How well do first-principles methods describe MoAl5 (R-3c)?

Volume
- calculated, MACE-MPA-0 (machine-learned potential): 15.15 Å³/atom
- calculated, r2SCAN+rVV10: 15.09 Å³/atom
- calculated, DFT (LDA): 14.85 Å³/atom
- calculated, MS1: 15.34 Å³/atom
- calculated, DFT-PBE: 15.51 Å³/atom
- calculated, DFT-HSE06: 15.19 Å³/atom
- calculated, DFT-r2SCAN: 15.16 Å³/atom
- calculated, PET-OMat-S (machine-learned potential): 15.42 Å³/atom
- calculated, HSE12s: 15.12 Å³/atom
- calculated, EAM (force field): 17.04 Å³/atom
- calculated, PET-OMAD-S (machine-learned potential): 15.17 Å³/atom
- calculated, PET-MAD-S 1.6 (machine-learned potential): 15.08 Å³/atom
- calculated, DFT-PBEsol: 15.18 Å³/atom
- expt.: 15.47 Å³/atom (diffraction)

Lattice constant a
- calculated, DFT-PBEsol: 4.914 Å
- calculated, DFT-r2SCAN: 4.902 Å
- calculated, DFT-PBE: 4.95 Å
- expt.: 4.951 Å (diffraction)

Lattice constant c
- calculated, DFT-r2SCAN: 26.2 Å
- calculated, DFT-PBE: 26.31 Å
- calculated, DFT-PBEsol: 26.17 Å
- expt.: 26.23 Å (diffraction)